Calculated properties

PBE+D3(BJ) run on InGa2Bi3 (space group P3m1) finished: average DOS within approximately ±0.2 eV of the Fermi level = 0.118 states/eV per atom
PBE+D3(BJ) run on tetragonal rutile stannic oxide finished: volume per atom = 12.8 A^3/atom [lab value: volume = 11.97 Å³/atom (diffraction)]
HSE06@PBE run on ordered Al₀.₈Ga₀.₂P₀.₈Sb₀.₂ (space group Cm), ε_biax = -4.5% in the (001) plane, all other strains zero finished: calculated direct band gap = 1.016 eV
PET-MAD-S 1.6 (machine-learned potential) run on Pb₂CGe (space group Pmn2₁) finished: Hill-averaged shear modulus GH = 27.69 GPa, isotropic Young's modulus in the Voigt–Reuss–Hill (VRH) scheme = 71.37 GPa
PW91 run on potassium hexafluoronickelate (K₂NiF₆) (space group Fm3̄m) finished: effective mass of electrons = 2.99 m_e
DFT (PBEsol) run on Li₂SrSnS₄ (space group I4̄2m), 1 GPa finished: directional harmonic mean hole mass ⟨1/mh*⟩⁻¹ = 0.747 m_e
DFT-LDA run on Ru₂Nb₃N₅ (space group R3̄m) finished: calculated band-gap energy = 0.00 eV
DFT (PBEsol) run on ScMn₂AlAs (space group I4mm) finished: volume per atom = 15.3 A^3/atom
GFN1-xTB (tight binding) run on In2Al2NAs3 (space group R3m) finished: volume per atom = 21.8 A^3/atom
DFT (PBE) run on Pt₄Co₂Ge₃ (space group Amm2), biaxial ε∥ = -0.5%, (001) plane finished: volume per atom = 14.6 A^3/atom
BLYP run on rocksalt indium(III) nitride (space group Fm3̄m) (remark: doubtful) finished: average DOS within approximately ±0.2 eV of the Fermi level = 0.089 states/eV per atom
MACE-MPA-0 (machine-learned potential) run on ordered MgS₀.₆Se₀.₄ (space group R3m) finished: B0 = 51 GPa
r2SCAN meta-GGA run on SbVS₄ (space group P3m1), biaxial ε∥ = -3%, (0001) plane finished: average DOS within approximately ±0.2 eV of the Fermi level = 0.444 states/eV per atom, spin polarisation near the Fermi level = 48.89 %, maximum local spin moment = 1.275 Bohr magnetons
PET-OMAD-S (machine-learned potential) run on InGa₃Al₂N₆ (space group R3) finished: Hill-averaged shear modulus GH = 94.86 GPa, isotropic Young's modulus in the Voigt–Reuss–Hill (VRH) scheme = 240.9 GPa, single-crystal elastic constant C11 = 318.1 GPa, single-crystal elastic constant C12 = 122.5 GPa, single-crystal elastic constant C13 = 89.00 GPa, single-crystal elastic constant C33 = 334.9 GPa
r2SCAN meta-GGA run on ScCu₂GaO₄ (space group P3̄m1), under uniaxial strain of -1.6% in the [0001] direction finished: calculated band-gap energy = 1.45 eV
DFT (PBE) run on lanthanum orthotantalate (LaTaO₄) (space group P4̄m2) finished: volume per atom = 12.8 A^3/atom [lab value: LaTaO4 (Cmc21): volume = 13.61 Å³/atom (diffraction)]
DFT (PBE) run on β-NaFeO2-type magnesium silicon nitride, [100] axis strained by +2%, remaining dimensions unchanged finished: strain energy Es = 3.963 meV atom⁻¹, uniaxial stress (+ tensile, − compressive) = 5.984 GPa
DFT (PBE) run on Ti₃Ta₃Al₂C₄ (space group P3̄m1), biaxial ε∥ = -1.2%, (0001) plane finished: average DOS within approximately ±0.4 eV of the Fermi level = 0.285 states/eV per atom, strain energy Es = 5.339 meV atom⁻¹, mean in-plane stress σ∥ (positive = tensile) = -5.367 GPa
DFT (PBEsol) run on eta2-AlCu (space group C2/m), biaxial ε∥ = +1%, (001) plane finished: average DOS within approximately ±0.2 eV of the Fermi level = 0.204 states/eV per atom, strain energy Es = 1.770 meV atom⁻¹, mean in-plane stress σ∥ (positive = tensile) = 2.211 GPa
DFT (PBEsol) run on TiRu₃O₈ (space group P2/m), biaxial ε∥ = -3%, (001) plane finished: volume per atom = 10.2 A^3/atom
DFT (PBEsol) run on B₂PN, ultrathin sheet, uniaxial Δa/a0 = +1.6%, with a the shortest lattice vector (remark: doubtful: the differences between the cells may be largely numerical noise or rounding) finished: effective mass of electrons = 0.55 m_e
rigid-ion Morse (force field) run on cubic BaSnO3 (space group Pm-3m), -1% uniaxial strain along [111] (remark: without LO-TO splitting) finished: highest phonon wavenumber at q = 0 (without LO–TO splitting) = 676 cm^-1 [lab value: BaSnO3 (cubic perovskite, Pm-3m): highest zone-centre phonon = 723 cm⁻¹ (single crystal, LO3 mode, flux-grown, far-IR spectroscopy)]
r2SCAN meta-GGA run on KLaSn₂O₆ (space group P4/mmm) finished: volume per atom = 13.4 A^3/atom
DFT-LDA run on ordered MoS₀.₅Se₁.₅, ultrathin sheet, under an in-plane biaxial strain of +1.6% (remark: doubtful) finished: E_vac − E_VBM = 6.01 eV